When HgZnSeTe in P3m1 is calculated with Stillinger-Weber (force field), the compression modulus is 53 GPa.
We ran GGA-PBEsol on MgLaCuP2 in P3m1 and found that its compression modulus is 84 GPa.
When In3Al2AsSb4 in C2 is calculated with PET-OMAD-S+D3(BJ) (machine-learned potential), the compression modulus is 52 GPa.
When SrAuCuGe2 in I-4m2 is calculated with PET-OMat-S (machine-learned potential), the compression modulus is 65 GPa.
We ran PET-OMat-S (machine-learned potential) on Sc6TeS4 in C2/m and found that its compression modulus is 79 GPa.
We ran PET-OMat-S (machine-learned potential) on LaCuAu2 in Cmcm and found that its compression modulus is 79 GPa.
When TiPdIn in P-62m is calculated with GGA-PBEsol, the compression modulus is 137 GPa.
When Sr2Ga3 in Cmcm is calculated with r²SCAN, the compression modulus is 40 GPa.
When MoFe3Ir12 in P4/mmm is calculated with MACE-MPA-0 (machine-learned potential) (remark: not the ground state), the compression modulus is 317 GPa.
We ran GGA-PBEsol on PdAuCuSn2 in P3m1 and found that its compression modulus is 113 GPa.
When indium monotelluride in Pnnm is calculated with GGA-PBEsol, the compression modulus is 49 GPa. Measurements on InTe (I4/mcm) find a bulk modulus of 28.7 GPa (high-pressure diffraction).
We ran HSEsol on Na3LiB4C4 in P-6m2 and found that its compression modulus is 150 GPa.
When LaY4P5 in Immm is calculated with GGA-PBEsol, the compression modulus is 88 GPa.
When Ti5Fe4Rh in P4/mmm is calculated with SevenNet-0 (machine-learned potential), the compression modulus is 180 GPa.
We ran HSE06 on Zr6FeAs2 in P-62m and found that its compression modulus is 133 GPa.
When Mn4PSbAs2 in Cm is calculated with MACE-MPA-0 (machine-learned potential), the compression modulus is 48 GPa.
When ZrCoSi3 in Cmmm is calculated with SevenNet-0 (machine-learned potential), the compression modulus is 118 GPa.
When ordered Ta0.5Nb0.5Ge2 in C2/m is calculated with GGA-PBEsol, the compression modulus is 159 GPa.
We ran r²SCAN on ordered AlAs0.25Sb0.75 in I-42m and found that its compression modulus is 60 GPa.
When Li2CaBr4 in C2/m is calculated with PET-MAD-S 1.6+D3(BJ) (machine-learned potential), the compression modulus is 15 GPa.
We ran GGA-PBEsol on NbW6CN6 in P3m1 and found that its compression modulus is 397 GPa.
When Sr3NbAl2O9 in P-3m1 is calculated with HSE06, the compression modulus is 176 GPa.
We ran r²SCAN on Sc6GeTe4S in C2/m and found that its compression modulus is 67 GPa.
When Ca4Ag2AuBi in R-3m is calculated with PET-OMat-S (machine-learned potential), the compression modulus is 37 GPa.
When La3AlS6 in R3 is calculated with r²SCAN, the compression modulus is 61 GPa.
We ran r²SCAN on Cs8S2TeSe in C2/m and found that its compression modulus is 13 GPa.
We ran GGA-PBEsol on TiTaNi2AlSi3 in Pmm2 and found that its compression modulus is 171 GPa.
We ran AM05 on ordered Cs0.75K0.25Au in Im-3m and found that its compression modulus is 12 GPa.
We ran GGA-PBEsol on La2GaSi3 in Fmmm and found that its compression modulus is 84 GPa.
When Hf5AlPb2 in I4/mcm is calculated with GGA-PBEsol, the compression modulus is 118 GPa.
We ran EAM (force field) on ZrW4Mo5 in P4/mmm and found that its compression modulus is 227 GPa.
We ran MACE-MPA-0 (machine-learned potential) on Zr2Mn3Ge4 in Fmmm and found that its compression modulus is 105 GPa.